Task: estimate the DFT (r2SCAN) result for the (001) facet of tetragonal NiPt8 [I4/mmm, no. 139] (7.7-Å-thick slab).
Answer: calculated band gap Eg 0.0 eV

Q: What does DFT (r2SCAN) give for the (100) facet of monoclinic NbAs2 [C2/m, no. 12] (12.2-Å-thick slab)?
A: The calculated band gap Eg is 0.0 eV.
As measured, bulk NbAs2 (C2/m) has a band gap of 0 eV (a metal, no gap).

Q: What does hybrid DFT (HSE06) give for MgAg3Ga3 [R-3m]?
A: The calculated band gap Eg is 0.0 eV.

Task: estimate the hybrid DFT (HSE06) result for RuNi2Al3 [P4/mmm].
Answer: calculated band gap Eg 0.0 eV

Task: estimate the DFT (LDA) result for a (010) film of Ga3Al2NP4 (about 8 Å thick (on the ordered crystal's own axes), with Sb for the outermost P).
Answer: calculated band gap Eg 1.0 eV

Task: estimate the rev-vdW-DF2 result for a 2D sheet of monoclinic InSn2SbTe5 [P21, no. 4] (2 monolayers).
Answer: calculated band gap Eg 0.8 eV

Task: estimate the r2SCAN+rVV10 result for a 2D sheet of orthorhombic PtS2 [Pbca, no. 61] (4 monolayers).
Answer: calculated band gap Eg 1.4 eV
Measurements on PtS2 (1T layered, P-3m1) find a band gap of 1.03 eV (few layers, film, 3.8 nm, 77 K, STS).

Q: What does DFT (r2SCAN) give for the (100) facet of orthorhombic In2Mg2Ca3 [Immm, no. 71] (9.3-Å-thick slab)?
A: The calculated band gap Eg is 0.0 eV.

Task: estimate the BLYP result for a slab cut parallel to the (110) plane of AlPd (t ≈ 10 Å, outermost Al atoms replaced with In).
Answer: calculated band gap Eg 0.0 eV

Q: What does DFT (LDA) give for tetragonal Nb3C2 [P4/mbm, no. 127]?
A: The calculated band gap Eg is 0.0 eV.

Task: estimate the hybrid DFT (HSE06) result for orthorhombic USSe [Pnma, no. 62].
Answer: calculated band gap Eg 0.0 eV

Task: estimate the hybrid DFT (HSE06) result for tetragonal AlCu2BS4 [I-4, no. 82].
Answer: calculated band gap Eg 3.0 eV

Task: estimate the DFT (LDA) result for orthorhombic ScGe3 [Cmcm, no. 63].
Answer: calculated band gap Eg 0.0 eV

Task: estimate the hybrid DFT (HSE06) result for trigonal Ti2CeO6 [P-31m, no. 162].
Answer: calculated band gap Eg 3.4 eV
Measurements on Ti2CeO6 (C2/m) find a band gap of 2.7 eV.

Task: estimate the r2SCAN+D3(BJ) result for monoclinic Te2PtS6 [C2/m, no. 12].
Answer: calculated band gap Eg 0.7 eV

Q: What does DFT (r2SCAN) give for the (010) facet of orthorhombic ordered Cd0.5Hg0.5S [Pmc21, no. 26] (21.5-Å-thick slab)?
A: The calculated band gap Eg is 1.0 eV.